Task: estimate the optB88-vdW result for orthorhombic zinc germanium nitride in Pna21.
Answer: formation energy -0.30 eV/atom

Task: estimate the PET-MAD (a learned potential that was trained on r2SCAN), at its own relaxed structure and not DFT's result for L12 LuPt3.
Answer: formation energy -1.13 eV/atom

Task: estimate the vdW-DF-cx result for Heusler Cu2NiSn.
Answer: formation energy 0.02 eV/atom
Experimentally, Cu2NiSn (alloy, Fm-3m) has a formation enthalpy of -56.39 kJ/mol (298 K, tin solution drop calorimetry).

Task: estimate the r2SCAN+rVV10, corrected for spin-orbit coupling result for L12 YPt3.
Answer: formation energy -1.00 eV/atom
Experimentally, it has a formation enthalpy of -347.6 kJ/mol, or -0.9007 eV/atom (direct synthesis calorimetry).

Q: What does DFT (PBE) give for dimolybdenum trisulfide (Mo2S3) in P21/m?
A: The formation energy is -0.71 eV/atom.
In experiments on it, the formation enthalpy is -427 kJ/mol (298 K).

Q: What does LAK give for CaAl4O7 in C2/c?
A: The formation energy is -3.33 eV/atom.
In the lab, it shows a formation enthalpy of -4023.8 kJ/mol (298 K).

Q: What does revTPSS give for ScCo2 in Fd-3m?
A: The formation energy is -0.33 eV/atom.
In the lab, it shows a formation enthalpy of -97.5 kJ/mol (give or take 0.022, by direct synthesis calorimetry).

Q: What does PET-MAD (a learned potential that was trained on r2SCAN), at its own relaxed structure and not DFT's give for parawollastonite-type cadmium metasilicate?
A: The formation energy is -2.37 eV/atom.
As measured, it has a formation enthalpy of -1189 kJ/mol (monoclinic, 298 K).

Task: estimate the optB88-vdW result for chalcopyrite TlCuSe2.
Answer: formation energy -0.21 eV/atom
Experiment gives it a formation enthalpy of -97.22 kJ/mol (298 K, EMF with liquid electrolyte).

Task: estimate the BLYP result for CaPtO3 in Cmcm.
Answer: formation energy -1.68 eV/atom

Task: estimate the vdW-DF2 result for HoN in Fm-3m.
Answer: formation energy -1.82 eV/atom
In the lab, it shows a formation enthalpy of -1.84 eV/atom (rock salt).

Q: What does optB88-vdW give for Fe2Ge3 in P-4c2?
A: The formation energy is -0.09 eV/atom.

Q: What does r2SCAN+D3 give for Sc5Si3 in P63/mcm?
A: The formation energy is -0.84 eV/atom.
Experiment gives it a formation enthalpy of -719.1 kJ/mol (solute-solvent drop calorimetry at 1473 K).

Task: estimate the rVV10 result for CaAl2Si2O7(OH)2·H2O in Cmcm.
Answer: formation energy -2.49 eV/atom
Experiment gives it a formation enthalpy of -4846.4 kJ/mol for CaAl2Si2O7(OH)2(H2O), or -2.6437 eV/atom (lawsonite, 298.15 K).

Task: estimate the DFT-LDA result for cotunnite-type calcium hydride in Pnma.
Answer: formation energy -0.75 eV/atom
In the lab, CaH2 (Pnma) shows a formation enthalpy of -188 kJ/mol (298 K, calorimetry).

Q: What does vdW-DF2 give for CsTbCdSe3 in Cmcm?
A: The formation energy is -1.41 eV/atom.

Q: What does r2SCAN meta-GGA give for KCu3S2 in C2/m?
A: The formation energy is -0.57 eV/atom.

Task: estimate the r2SCAN meta-GGA result for alpha-tin(II) sulfide.
Answer: formation energy -0.49 eV/atom
In the lab, SnS (Pnma) shows a formation enthalpy of -100 kJ/mol, or -0.5182 eV/atom (298 K).

Q: What does revTPSS give for NH6AsO4 in I-42d?
A: The formation energy is -0.77 eV/atom.
As measured, it has a formation enthalpy of -1052 kJ/mol (298 K).

Task: estimate the revPBE+D3 result for IrS2 in Pnma.
Answer: formation energy -0.50 eV/atom
As measured, it has a formation enthalpy of -138 kJ/mol, or -0.4768 eV/atom.

Task: estimate the vdW-DF-cx result for β-UO3 in P21.
Answer: formation energy -2.97 eV/atom
Measurements on it find a formation enthalpy of -1220 kJ/mol (β).

Task: estimate the DFT (PBEsol) result for Heusler Ru2MnGa in Fm-3m.
Answer: formation energy -0.22 eV/atom

Task: estimate the DFT (PBE) result for rocksalt europium(II) oxide.
Answer: formation energy -2.79 eV/atom
In experiments on EuO (Fm-3m), the formation enthalpy is -607.1 kJ/mol (powder, 298 K, solution microcalorimetry in HCl).

Q: What does RPA give for hexagonal iron germanide in P6/mmm (on the r2SCAN structure)?
A: The formation energy is -0.04 eV/atom.

Q: What does HSEsol give for perovskite sodium manganese trifluoride?
A: The formation energy is -2.90 eV/atom.

Q: What does DFT (PBEsol) give for yttrium dialuminide (YAl2) in Fd-3m?
A: The formation energy is -0.55 eV/atom.
Measurements on YAl2 (Fd-3m) find a formation enthalpy of -160.4 kJ/mol (Calvet calorimetry).

Q: What does HSE06 hybrid DFT give for pyrite-type RhSe2 in Pa-3?
A: The formation energy is -0.52 eV/atom.

Q: What does DFT (PBE) give for iridium diselenide (IrSe2) in Pnma?
A: The formation energy is -0.34 eV/atom.

Q: What does LAK give for type-I clathrate K4Si23?
A: The formation energy is 0.03 eV/atom.

Task: estimate the r2SCAN+D3 result for C14 ScOs2.
Answer: formation energy -0.42 eV/atom

Task: estimate the revTPSS result for Bi3(TeO6)(BO3) in P63.
Answer: formation energy -1.48 eV/atom

Q: What does BEEF-vdW give for Fe2BP3O12 in P63/m?
A: The formation energy is -1.97 eV/atom.